Simulation summary

strontium oxide SrO (space group P63/mmc) by PET-OMat-S (machine-learned potential) -> mean atomic volume 17.4 Å³ per atom; vs experiment: SrO (Fm-3m): volume = 17.19 Å³/atom (298 K, diffraction)
LiCuGa2Se4 (space group I-42m), +1% uniaxial strain along [100], other dimensions held by HSE06 hybrid DFT -> lowest zone-centre optic mode frequency (negative when imaginary) 72.52 cm⁻¹
Ba-Ni-Ga compound BaNi3Ga2 (space group P6/mmm) by BEEF-vdW -> formation energy per atom -0.34 eV/atom
cesium potassium selenide CsKSe (space group P4/nmm) by DFT-LDA -> directional harmonic mean hole mass ⟨1/m_h*⟩⁻¹ 1.572 m0
vanadium sulfide V2S5 (space group P21/m), +1% (001) biaxial strain by TPSSh -> calculated E_gap 0.38 eV
glaserite-type K3YV2O8 by HSE06 hybrid DFT -> calculated E_gap 5.10 eV
Zr-Co compound Zr2Co (space group I4/mcm) by r2SCAN+rVV10 -> near-Fermi-level density of states (DOS, window half-width ≈ 0.2 eV) 1.068 states/eV per atom
Ir-Ga-Al compound IrGaAl2 (space group Cmcm) by HSE06 hybrid DFT -> formation energy per atom -0.65 eV/atom
Zr-Ti-Rh compound Zr2TiRh9 (space group P-3m1) by r2SCAN meta-GGA -> mean atomic volume 14.8 Å³ per atom
cadmium manganese sulfide Cd2MnS3 (space group P63mc), +3% (11-20) biaxial strain by PET-OMat-S (machine-learned potential) (remark: not the ground state) -> mean atomic volume 25.5 Å³ per atom
Na-Ga compound Na5Ga2 (space group R-3m) by DFT-LDA -> formation energy per atom -0.02 eV/atom
LaZrPd2Sb2 (space group P-3m1) by DFT (PBEsol) -> bulk elastic modulus 104 GPa